optB88-vdW predicts that Al2 Ba1 Ge2 [Fmmm, no. 69] has a theoretical band gap of 0.0 eV.
MACE-MPA-0 (machine-learned potential) gives Y2ZnIn [P4/mmm] (-2.4% uniaxial strain along [001]) a min. optical phonon freq. at Γ (imag. as negative) of 93.23 cm^-1.
LDA predicts that Li2 Na1 P1 [R3m, no. 160] has an electron band mass of 0.17 mₑ.
HSE06 predicts that B1 Dy1 Pt1 Rh2 [P4/mmm, no. 123] has a theoretical band gap of 0.0 eV.
SevenNet-0+D3(BJ) (machine-learned potential) gives Ge1 Lu2 Mg1 O6 [R3, no. 146] an elastic modulus C44 of 75.52 GPa, a Voigt-Reuss-Hill Poisson ratio ν_VRH of 0.267, a polycrystalline longitudinal elastic wave velocity vl of 5.342 km s⁻¹, a S-wave velocity of the polycrystalline material of 3.010 km s⁻¹ and a Debye characteristic temperature from elastic data of 445.9 K.
PBEsol predicts that Os1 P4 Ru1 [P2/m, no. 10] (remark: doubtful) has a static dielectric constant of 31.
HISS gives Mo1 Ni1 Ru1 W1 [Pmmm, no. 47] a mean density of states in a window of roughly ±0.2 eV centred on EF of 0.377 states/eV per atom and a mean magnitude of the group velocity on the Fermi surface of 7.274 10⁵ m/s.
HSE06 predicts that Ga2 In2 N5 Y1 [Imm2, no. 44] has a theoretical band gap of 1.5 eV.
MACE-MPA-0 (machine-learned potential) predicts that Ga4 N1 P2 Sb1 [P3m1, no. 156] has an elastic modulus C44 of 25.34 GPa, a Voigt-Reuss-Hill Poisson ratio ν_VRH of 0.335, an empirical Vickers hardness estimate of 3.366 GPa, a polycrystalline longitudinal elastic wave velocity vl of 4.303 km s⁻¹, a S-wave velocity of the polycrystalline material of 2.143 km s⁻¹ and a Debye characteristic temperature from elastic data of 262.1 K.
LDA predicts that Al7 Bi3 P2 Sb2 [R3m, no. 160] has a theoretical band gap of 0.0 eV.
r2SCAN gives As2 Ga2 In1 N1 [Imm2, no. 44] (strained +2.25% in shear between [100] and [001]) a min. optical phonon freq. at Γ (imag. as negative) of 63.08 cm^-1.
Experimentally, unstrained CdSiP2 (I-42d) has a refractive index of 3.16 (at 1067 nm, in the basal plane, quoted index for the OPO signal beam). r2SCAN gives chalcopyrite CdSiP₂ ((100) biaxial strain, ε = +1%) a min. optical phonon freq. at Γ (imag. as negative) of 70.10 cm^-1, a mean high-frequency relative permittivity of 9.644 and a directionally averaged long-wavelength refractive index of 3.106.
In experiments on unstrained BeS (F-43m), the band gap is 5.5 eV. HSE06 predicts that zinc-blende BeS [F-43m] (-1% biaxial strain in the (111) plane) has a theoretical band gap of 4.1 eV.
HSE06 predicts that Li1 Mg3 O4 Tl1 [Cm, no. 8] has a theoretical band gap of 3.9 eV.
PBEsol predicts that Ag1 Au1 Cu1 Pd1 [I-4m2, no. 119] has a min. optical phonon freq. at Γ (imag. as negative) of 116.3 cm^-1.
HISS predicts that Cs1 Na2 Nb1 O4 [I-42m, no. 121] has a min. optical phonon freq. at Γ (imag. as negative) of 95.70 cm^-1.
r2SCAN predicts that Ag1 Ni4 [R-3m, no. 166] (at the lattice parameters of Pd₄Ag) has a total magnetic moment per atom of 0.7 Bohr magnetons per atom.
MS0 predicts that B6 Mo2 Ti3 W1 [C2, no. 5] has a mean density of states in a window of roughly ±0.4 eV centred on EF of 0.215 states/eV per atom.
HSE06 predicts that Bi1 In1 Se3 [P2₁/m, no. 11] has an average distance between In and its 6 nearest neighbours of 2.784 Å.
PBEsol predicts that ordered Mg₀.₂₅Cd₀.₂₅Zn₀.₅S [R3m, no. 160] has a formation energy from the elements of -0.9 eV atom⁻¹.
PET-OMat-S+D3(BJ) (machine-learned potential) gives Bi1 Cs1 S2 [R3m, no. 160] a bulk modulus B0 of 39 GPa.
HISS+SOC gives KNaTl2Br4 [P2/m] a theoretical band gap of 3.9 eV.
PBEsol gives Co2 Ge1 Rh1 Y2 [C2/m, no. 12] a formation energy from the elements of -0.6 eV atom⁻¹.
PET-OMAD-S (machine-learned potential) predicts that Ga2CS [I-42d] (-3.6% biaxial strain in the (100) plane, other dimensions held) has an elastic strain energy of 34.31 meV/atom and a mean in-plane stress (negative in compression) of -10.55 GPa.